Simulation summary

## Ca3 In1 Ni8 (R3m, no. 160), under an applied pressure of 20 GPa
PET-OMat-S (machine-learned potential) results
mean atomic volume: 13.0 Å^3/atom

## LaLu5Ru4Ni2 (I4/mmm)
PET-OMat-S (machine-learned potential) results
mean atomic volume: 18.9 Å^3/atom

## ordered SnS₀.₅Te₀.₅ (P4/mmm, no. 123)
MACE-MPA-0 (machine-learned potential) results
mean atomic volume: 29.1 Å^3/atom

## La3 Lu1 Pt4 Sn2 (Amm2, no. 38)
DFT-r2SCAN results
mean atomic volume: 23.9 Å^3/atom

## tungsten (W), uniaxial strain ∥ [111]: -2.25%
DFT-r2SCAN results
mean atomic volume: 15.8 Å^3/atom
measured: unstrained W (Im-3m): volume 15.85 Å³/atom (diffraction)

## SrNiGa2 (Cmcm)
DFT-r2SCAN results
mean atomic volume: 20.4 Å^3/atom

## Hf1 Mo1 N2 (P6̄m2, no. 187)
DFT-r2SCAN results
mean atomic volume: 11.0 Å^3/atom

## ordered CdS₀.₅Se₀.₂₅Te₀.₂₅ (P3m1, no. 156)
DFT-r2SCAN results
mean atomic volume: 28.6 Å^3/atom

## SrTeSe2 (P4mm)
DFT (LDA) results
mean atomic volume: 27.2 Å^3/atom

## Al1 In1 S3 (R3m, no. 160)
DFT (LDA) results
mean atomic volume: 20.5 Å^3/atom

## Al3 Ir2 Rh1 Zr3 (P6̄2m, no. 189)
r2SCAN+SOC results
mean atomic volume: 17.2 Å^3/atom

## Mo5 W2 (I4/mmm, no. 139)
DFT (LDA) results
mean atomic volume: 15.2 Å^3/atom

## Ga6 Mg1 Zr1 (C2/m, no. 12), ordered, space group P4/mmm
DFT-PBEsol results
mean atomic volume: 17.0 Å^3/atom

## C2H5N11O2 (P-1), at 1.5 GPa
rVV10 results
mean atomic volume: 9.6 Å^3/atom
measured: C2H5N11O2 (P-1) at ambient pressure: volume 10.44 Å³/atom (153 K, diffraction)

## TiSiC2 (P63mc), +0.75% uniaxial strain along [11-20]
MACE-MPA-0 (machine-learned potential) results
mean atomic volume: 11.9 Å^3/atom

## C2 Hf1 Si1 (Pmm2, no. 25)
rev-vdW-DF2 results
mean atomic volume: 12.4 Å^3/atom

## I4 K1 La1 (P4/mmm, no. 123)
PET-MAD-S 1.6 (machine-learned potential) results
mean atomic volume: 43.2 Å^3/atom

## V2Ti3Si4 (P21/c), -0.75% biaxial strain in the (001) plane
DFT-PBEsol results
mean atomic volume: 13.9 Å^3/atom

## As5 Ga6 P1 (Cm, no. 8), -3% isotropic strain within the (010) plane
GFN1-xTB (tight binding) results
mean atomic volume: 22.9 Å^3/atom

## Au2 Co1 Ir1 Sc4 (R3̄m, no. 166)
MACE-MPA-0 (machine-learned potential) results
mean atomic volume: 17.8 Å^3/atom

## Cu7 Ni1 (I4/mmm, no. 139)
EAM (force field) results
mean atomic volume: 11.7 Å^3/atom

## rutile germanium oxide
PET-OMat-S (machine-learned potential) results
mean atomic volume: 9.8 Å^3/atom
measured: volume 9.22 Å³/atom (diffraction)

## Fe2 Mn1 Pb3 (Cmmm, no. 65)
DFT-PBEsol results
mean atomic volume: 19.8 Å^3/atom

## Ag3 Al2 Y1 (Cmmm, no. 65)
DFT-r2SCAN results
mean atomic volume: 19.0 Å^3/atom